DFT results

δ′-Ti2N [I41/amd] (-1% biaxial strain in the (100) plane) was studied in PET-OMAD-S (machine-learned potential), where its lowest optical phonon frequency at Γ (imaginary shown as negative) equals 210.1 cm-1. Within DFT (PBEsol), Al$_4$AsSb$_3$ [P$\bar{4}$m2] (uniaxial [100] strain of -1%) (remark: without LO-TO splitting) is found to have a top zone-centre optical mode of 348 cm-1. Pb5SSe4 [C2/m] was studied in DFT (PBEsol) (remark: without LO-TO splitting), where its top zone-centre optical mode equals 181 cm-1. Na$_2$LiRhCl$_6$ [R3] (uniaxial [0001] strain of +1.6%) was studied in vdW-DF, where its total energy per atom referenced to zero strain equals 0.447 meV/atom and its tension-positive uniaxial stress equals 0.361 GPa. RbCdBiF$_6$ [P312] was studied in r2SCAN meta-GGA (remark: without LO-TO splitting), where its top zone-centre optical mode equals 424 cm-1. Within DFT (PBEsol), Sn3Si7 [I-4m2] (at 0.5 GPa) is found to have a density of states within about 0.2 eV of the Fermi energy of 0.148 states/eV per atom. MgHfAg$_4$ [Cmmm] (at 1.5 gigapascals) was studied in DFT (PBEsol) (remark: without LO-TO splitting), where its top zone-centre optical mode equals 242 cm-1. Within DFT (PBEsol), CsRb$_5$Au$_2$Br$_4$ [C2/m] (-1% equibiaxial strain in (001)) is found to have a total energy per atom referenced to zero strain of 0.387 meV/atom and an average in-plane normal stress (+ tensile, − compressive) of -0.151 GPa. Within optB88-vdW, SnZr2Se3S3 [P1] (remark: doubtful: the gap is so narrow that the bands may be crossed or inverted) is found to have a calculated E$_g$^dir of 0.434 eV. Within MACE-MPA-0+D3(BJ) (machine-learned potential), ZrSn$_2$S$_2$Se$_4$ [P3m1] (uniaxial [0001] strain of +1.2%) is found to have a lowest optical phonon frequency at Γ (imaginary shown as negative) of 17.19 cm-1. Within HSE06 hybrid DFT, MgMo$_2$O$_4$ [Fd$\bar{3}$m] (at 9 gigapascals) is found to have a calculated band-gap energy of 0.0 eV. Ba$_2$ZnTe$_2$F$_2$ [P$\bar{4}$m2] was studied in AK13, where its reciprocal of the direction-averaged inverse hole effective mass equals 1.076 m0. Within WC, SrO [P6$_3$/mmc] (remark: doubtful: it includes the strain energy of another functional's geometry) is found to have a relative energy (rocksalt phase = 0) of 75.72 meV/atom. Cr$_2$Ta$_2$C$_3$ [C2/m] was studied in SevenNet-l3i5 (machine-learned potential) (remark: without LO-TO splitting), where its top zone-centre optical mode equals 696 cm-1. Within DFT (PBEsol), FeIn [P4/mmm] is found to have an atomic volume of 15 A^3/atom. Within rVV10, CH4 [I-43m] (at 1.5 GPa) (remark: without LO-TO splitting) is found to have a top zone-centre optical mode of 3087 cm-1. Within LAK, MgZrCo$_4$ [F$\bar{4}$3m] (remark: doubtful: it includes the strain energy of another functional's geometry) is found to have a ΔH$_f$ of -0.1 eV per atom. Mn$_4$GaAl [Cmmm] was studied in HSEsol, where its calculated band-gap energy equals 0.0 eV. RbZn$_2$BO$_3$Cl$_2$ [R32] was studied in r²SCAN+D4, where its atomic volume equals 21 A^3/atom. Within PET-OMat-S (machine-learned potential), Ti5Rh3 [P4/mmm] is found to have an atomic volume of 15 A^3/atom. Within r2SCAN meta-GGA, B$_4$NP$_3$ [P3m1] is found to have a calculated band-gap energy of 0.7 eV. Within DFT (PBEsol), MnAl5 [P-62m] (+1% biaxial strain in the (0001) plane) is found to have a lowest optical phonon frequency at Γ (imaginary shown as negative) of 170.3 cm-1. Within r2SCAN meta-GGA, Tl$_3$VSe$_4$ [I$\bar{4}$3m] (+4.5% equibiaxial strain in (111)) (remark: without LO-TO splitting) is found to have a top zone-centre optical mode of 373 cm-1. Measurements on unstrained Tl3VSe4 (I-43m) find a highest zone-centre phonon of 366 cm⁻¹ (at 300 K, by Raman spectroscopy). Within HSE06 hybrid DFT, Sc$_2$CuAl$_3$ [Cm] is found to have a bulk modulus of 88 GPa.